Computed values

1. Li2In3Sn2Pb (space group Pmmm), +0.75% biaxial strain in the (001) plane: PET-MAD-S 1.6 (machine-learned potential) cell volume per atom 24 Å³/atom
2. Na2CaOF2 (space group P4/mmm), uniaxial strain ∥ [001]: +0.5%: revPBE+D3(BJ) cell volume per atom 17 Å³/atom
3. Cd5Sn (space group R32), +1% isotropic strain within the (0001) plane: GGA-PBE cell volume per atom 24 Å³/atom
4. CuAu-ordered In0.5Ga0.5Sb: r²SCAN cell volume per atom 32 Å³/atom
5. RuCoNiSi6 (space group I4mm), P = 4.5 GPa: GGA-PBEsol cell volume per atom 13 Å³/atom
6. Zr2TiN3 (space group P21/m): GGA-PBEsol cell volume per atom 11 Å³/atom
7. ordered Mg1.5Cd1.5Sb2 (space group P-42m), P = 6 GPa: GGA-PBE cell volume per atom 28 Å³/atom
8. Ge5C7 (space group P3m1), -3% isotropic strain within the (0001) plane: GFN1-xTB (tight binding) cell volume per atom 11 Å³/atom
9. GaTaO4 (gallium tantalate) (space group Pmc21): GGA-PBE cell volume per atom 13 Å³/atom
10. LuLiH2F2 (space group R3m): PBE+D3(BJ) cell volume per atom 12 Å³/atom
11. 21R-silicon carbide, uniaxial strain ∥ [0001]: +4.5%: PET-MAD-S 1.6+D3(BJ) (machine-learned potential) cell volume per atom 11 Å³/atom [experiment: unstrained SiC (P3m1): volume = 10.34 Å³/atom (diffraction)]
12. ordered Hg0.25Zn0.75S0.5Te0.5 (space group P3m1), -1% isotropic strain within the (0001) plane: GGA-PBEsol cell volume per atom 25 Å³/atom